| compound | symmetry | system | lab value | functional | remark | result |
|---|---|---|---|---|---|---|
| Ga2 Nb1 O8 Ta1 | Cmmm, no. 65 | at 6 gigapascals | - | DFT-HSE06 | - | computed band gap 3.30 eV |
| Ca1 O6 Se1 Zr1 | P312, no. 149 | (11-20) biaxial strain, ε = -1.6% | - | DFT-r2SCAN | doubtful | orientationally averaged effective hole mass (harmonic average) 4.928 m_0 |
| Al6 Fe5 | Immm, no. 71 | - | - | PET-OMat-S (machine-learned potential) | - | incompressibility 138 GPa |
| C6H6N2O2Te | P-1, no. 2 | at 0.5 gigapascals | - | r²SCAN+D3(BJ) | - | electron effective mass 2.02 m_0 |
| Ga1 La1 N2 | P3_121, no. 152 | - | - | MACE-MPA-0 (machine-learned potential) | without LO-TO splitting | top zone-centre optical mode 629 1/cm |
| Nb1 Se7 Sn3 Te1 | P3m1, no. 156 | - | - | DFT-r2SCAN | - | electronic density of states near the Fermi level (within about 0.4 eV) 0.499 states/eV per atom |
| LiAlSe2 | Pmm2 | - | - | DSH | - | onset of the high-absorption region (α ≥ 10/μm) 5.504 eV; reflectance (589 nm) 13.41 %; refractive index at a wavelength of 589 nm 2.156; optical extinction coefficient at a wavelength of 589 nm 0.000; refractive index at a wavelength of 193 nm 3.442; optical extinction coefficient at a wavelength of 193 nm 1.020 |
| 3R-TaS2 | - | (0001) biaxial strain, ε = +1% | unstrained TaS2 (Fmm2): volume 35.06 Å³/atom (diffraction) | r²SCAN+D3(BJ) | - | volume per atom 19.8 Å3/atom |
| In1 Si1 Te3 | - | nanosheet, biaxially strained in plane by -1.5% | - | DFT-PBEsol | doubtful | orientationally averaged effective hole mass (harmonic average) 0.261 m_0 |
| Ge1 Mg4 O8 Si1 | F-43m, no. 216 | (001) biaxial strain, ε = +1.5% | - | HSE12s | - | computed band gap 6.22 eV |
| Cu6 In1 Ni1 | P-6m2, no. 187 | - | - | PET-OMat-S (machine-learned potential) | - | volume per atom 12.9 Å3/atom |
| CdZn3S4 | P-4m2 | - | - | DFT-PBEsol | - | elastic tensor component C33 100.5 GPa; elastic tensor component C44 39.49 GPa; Poisson's ratio (Voigt–Reuss–Hill average) 0.328; polycrystalline longitudinal sound velocity 5.050 km/s; shear sound speed (polycrystalline) 2.555 km/s; ΘD (elastic) 311.7 K |
| Hf1 Se2 Te2 Zr1 | P-3m1, no. 164 | - | - | r²SCAN+D3(BJ) | - | volume per atom 27.8 Å3/atom |
| Ca1 Cu2 O4 Sr1 | I4/mmm, no. 139 | - | - | DFT-PBEsol | - | formation enthalpy -1.83 eV/atom |
| C7H3IN4 | P2_1, no. 4 | at 3 gigapascals | - | rVV10 | - | min. optical phonon freq. at Γ (imag. as negative) 39.38 1/cm |
| Ir1 Rh1 V2 | Cmmm, no. 65 | - | - | DFT-HSE06 | - | electronic density of states near the Fermi level (within about 0.2 eV) 0.226 states/eV per atom |
| Al1 F3 Nb1 | Pm-3m, no. 221 | - | - | PET-MAD-S 1.6 (machine-learned potential) | - | volume per atom 15.5 Å3/atom |
| Li5HF4 | R-3m | +3% biaxial strain in the (0001) plane | - | DFT-r2SCAN | - | electron effective mass 0.75 m_0 |
| Ag1 Au7 Cu1 Sn3 | Imm2, no. 44 | - | - | DFT-r2SCAN | - | mass per unit volume 14.28 g/cc; average nearest-neighbour interatomic distance 2.918 angstrom; cell length a 4.203 angstrom; unit cell dimension b 4.236 angstrom; c lattice constant 24.90 angstrom; d_avg (Au site to first-shell neighbours) 3.110 angstrom |
| Ga2 Ni3 Pd3 | Pmmm, no. 47 | - | - | MACE-MPA-0 (machine-learned potential) | without LO-TO splitting | top zone-centre optical mode 222 1/cm |
| F8 Ga2 Hf1 | C2/m, no. 12 | - | - | DFT-PBEsol | - | orientationally averaged effective hole mass (harmonic average) 1.551 m_0 |
| Br1 Ir1 Te1 | C2/m, no. 12 | - | - | DFT (LDA) | - | computed band gap 0.48 eV |
| Au1 Sn3 Sr1 | I4mm, no. 107 | - | - | PET-OMat-S (machine-learned potential) | - | incompressibility 51 GPa |
| As1 S1 | F-43m, no. 216 | - | - | PBEsol+D3 | - | electronic density of states near the Fermi level (within about 0.2 eV) 0.616 states/eV per atom; mean Fermi speed 7.055 10⁵ m/s |